Simulation summary

| Formula | Space group | System | Method | Remark | Result | expt. |
|---|---|---|---|---|---|---|
| rhombohedral BaO3Ti | R3m | Fe_Ti, 1 in every 7 substituted | GGA-PBE | - | length of lattice vector a 5.731 angstrom; unit cell dimension c 7.085 angstrom; mean distance between the dopant and its 3 nearest neighbours 1.847 angstrom; ΔV/V (per-atom volumes) -0.322 % | - |
| monoclinic BaS2(010) slab | C2/c | t_film = 4.8 Å | GGA-PBE | - | calculated E_gap 1.87 eV | BaS2 (C2/c): band gap 2.72 eV (nanostructure, diffuse reflectance) |
| TiAl4 | - | (001) film, about 10 Å thick ({310} on the underlying cubic axes) | SCAN | - | mean density of states in a window of roughly ±0.2 eV centred on E_F 0.568 states/eV per atom | - |
| triclinic C2NNb2Ta4 | P1 | - | MACE-MPA-0 (machine-learned potential) | - | G_VRH 101.1 GPa; Young's modulus E in the Hill approximation 269.9 GPa; highest Γ-point phonon frequency of the simulation cell 607.7 1/cm; mixing energy relative to Ta4Nb2N3 and Ta4Nb2C3 in the Cm structure 13.64 meV atom⁻¹; Poisson's ratio (Voigt–Reuss–Hill average) 0.334; polycrystalline longitudinal elastic wave velocity v_l 5.683 km s⁻¹ | - |
| hexagonal Ti2Zr(10-10) slab | P6/mmm | t_film = 12.1 Å | GGA-PBEsol | - | mean density of states in a window of roughly ±0.2 eV centred on E_F 1.443 states/eV per atom | - |
| trigonal C2HfSi | P3m1 | Al_Si (site 2 of 2), 1 in every 8 substituted | vdW-DF-cx | doubtful: it includes the strain energy of another functional's geometry | substitution energy 1.04 eV | - |
| LaTe3 | - | V_La× in a sheet, calculated in a cell of 32 atoms | r²SCAN | - | mean density of states in a window of roughly ±0.4 eV centred on E_F 0.759 states/eV per atom | - |
| hexagonal FRb | P63/mmc | - | GGA-PBE | - | length of lattice vector a 4.807 angstrom; unit cell dimension c 5.700 angstrom | - |
| CsCl-type AuMg(110) slab | - | t_film = 18.4 Å | PET-OMat-S (machine-learned potential) | - | surface formation energy 0.80 J/m2 | - |
| tetragonal MgTe | I4/mmm | Sb_Mg, 12.5% Sb doping, +1.5% biaxial strain in the (001) plane | HSE | - | calculated maximum gap around the Fermi energy 0.574 eV; calculated energy separation between the highest filled and lowest empty states 0.000 eV | undoped MgTe (phase not stated): band gap 3.49 eV |
| tetragonal CuO3Sn2 | P4/nmm | - | rev-vdW-DF2 | - | volume 16.8 Å^3/atom | - |
| As2CrMn | - | slab model of the (010) surface, thickness t ≈ 12 Å (ordered-cell indices), Fe substitution at the outermost Cr sites | revPBE | - | calculated E_gap 0.00 eV | - |